Calculated properties

| Formula | Space group | System | Functional | Remark | Result | measured |
|---|---|---|---|---|---|---|
| orthorhombic NbFeO4 | #65 | +2% biaxial strain in the (001) plane, other dimensions held | DFT (PBEsol) | not the ground state | largest single-site spin moment (m_max) 3.760 μB; strain energy per atom 10.52 meV atom⁻¹; ⟨σ_∥⟩ (tension positive) 7.355 GPa | - |
| cubic Fe4NbZr | #216 | - | LAK | - | net spin moment 1.3 μB per atom | - |
| tetragonal In2Pb3O6 | #139 | - | DFT (PBEsol) | - | volume 16 A^3/atom | - |
| BaSrZr2O6 | Fm-3m | on the lattice of BaSrTi2O6 | DFT (PBEsol) | - | bulk modulus K 319 GPa | - |
| PtSnSe2S2 | - | free-standing 2D crystal | MACE-MPA-0+D3(BJ) (machine-learned potential) | without LO-TO splitting | highest phonon wavenumber at q = 0 (without LO–TO splitting) 314 cm⁻¹ | - |
| orthorhombic Cu2HfZr | #51 | at 16 GPa | MACE-MPA-0 (machine-learned potential) | - | volume 16 A^3/atom | - |
| rhombohedral NbTaLiNaO6 | #146 | - | DFT (PBE) | - | volume 12 A^3/atom | - |
| rocksalt NaCl | - | +2% uniaxial strain along [001], other dimensions held | HSE06@PBE | - | calculated band gap E_g 6.4 eV | unstrained NaCl (NaCl structure, Fm-3m): band gap 8.5 eV (approximate value) |
| trigonal Si2CGe | #156 | +0.8% biaxial strain in the (11-20) plane | DFT (PBE) | - | volume 16 A^3/atom | - |
| tetragonal BiCd2Ba2AsF2 | #99 | -1% biaxial strain in the (001) plane | DFT (PBE) | - | (001) out-of-plane strain 1.151 % | - |
| Mg2CdCaSe4 | Cm | +3% biaxial strain in the (001) plane | DFT (r2SCAN) | - | volume 30 A^3/atom | - |
| monoclinic InYN2 | #8 | - | HSE06@PBE | - | calculated band gap E_g 2.2 eV | - |
| pre-perovskite TiPbO3 | #87 | +1% uniaxial strain along [001] | DFT (PBE) | - | hole effective mass m_h* harmonically averaged over directions 1.199 m_e; strain energy per atom 0.638 meV atom⁻¹; uniaxial tensile stress (negative in compression) 1.369 GPa | - |
| TiSiO4 | F-43m | on the lattice of ZrSiO4 | DFT (r2SCAN) | - | calculated band gap E_g 3.7 eV | - |
| trigonal Al3CuIr | #156 | -1.2% biaxial strain in the (10-10) plane | DFT (PBE) | - | density of states N(E) averaged over approximately E_F ± 0.2 eV 0.204 states/eV per atom; strain energy per atom 4.132 meV atom⁻¹; ⟨σ_∥⟩ (tension positive) -3.452 GPa | - |
| SiO2 | P6222 | -3% biaxial strain in the (11-20) plane | DFT (PBE) | - | a-axis length 5.058 Å; c-axis lattice parameter 5.444 Å; density ρ 2.410 g/cm3; mean distance to the closest neighbouring atom 1.621 Å; shortest O–neighbor distance in the first coordination shell 1.618 Å; maximum first-shell bond length around oxygen 1.629 Å | unstrained SiO2 (β-quartz, P6222): a = 5.01, c = 5.446 Å, density 2533 kg/m³ (high-temperature phase) |
| Heusler InNi2Mn | - | - | DFT (PBE) | - | density ρ 8.567 g/cm3; mean distance to the closest neighbouring atom 2.624 Å; a-axis length 6.061 Å; average distance from the Ni site to its 8 nearest neighbors 2.624 Å | a = 6.069 Å (cubic L2_1 austenite, powder, 300 K, XRD) |
| Ta2VC3 | Immm | +0.75% biaxial strain in the (100) plane | PET-OMat-S (machine-learned potential) | - | volume 11 A^3/atom | - |
| orthorhombic Zn2Hg3Mg3Se8 | #35 | - | DFT (PBEsol) | - | hole effective mass m_h* harmonically averaged over directions 0.203 m_e; G_H 17.12 GPa; polycrystalline Young's modulus (Hill) 46.33 GPa; VRH Poisson's ratio 0.353; polycrystalline longitudinal elastic wave velocity v_l 3.631 km s⁻¹ | - |
| Pb2Si3C5 | Cm | on the lattice of Sn2Si3C5 | PBE0@PBE | - | calculated lowest direct bandgap 2.565 eV | - |
| CsBiNb2O7 | P4/mmm | - | HSE06@PBE | - | calculated lowest direct bandgap 4.090 eV | - |
| monoclinic Ti2ScLuO7 | #15 | - | DFT (r2SCAN) | - | hole effective mass m_h* harmonically averaged over directions 1.439 m_e; ΔE relative to the C2 configuration 4.237 meV atom⁻¹ | - |
| trigonal Cd6SeTe5 | #164 | - | PBEsol+D3 | doubtful: it includes the strain energy of another functional's geometry | formation energy per atom -0.3 eV/atom | - |
| SnCuO2 | - | free-standing 2D crystal, +2.4% biaxial strain in its plane | DFT (r2SCAN) | - | density of states N(E) averaged over approximately E_F ± 0.2 eV 0.287 states/eV per atom; strain energy per atom 14.26 meV atom⁻¹; average in-plane stress σ_2D (+ tensile, − compressive) 2.648 N/m | - |